When Ga1 In1 S3 (Cmc21) (-3% uniaxial strain along [100]) is calculated with r2SCAN+D3(BJ)-ATM, the calculated bandgap energy is 2.42 eV. In experiments on unstrained Ga1 In1 S3 (P61), the band gap is 2.73 eV (imaging spectroscopic ellipsometry).
We ran DFT-r2SCAN on H1 I1 N2 Sr4 (R-3m) and found that its effective mass of electrons is 0.74 mₑ.
We ran DFT-r2SCAN on C3 Hf1 Zr2 (Immm) and found that its theoretical density is 8.532 g/cm3, its average nearest-neighbour interatomic distance is 2.337 Å, its cell length a is 3.315 Å, its cell length b is 4.688 Å, its unit-cell edge length c is 9.945 Å and its average Hf-site bond length (6 nearest neighbors) is 2.335 Å.
When Al1 B2 N3 (I-4m2) (at 4.5 GPa) is calculated with DFT-PBEsol, the atomic volume is 7.2 Å³ per atom.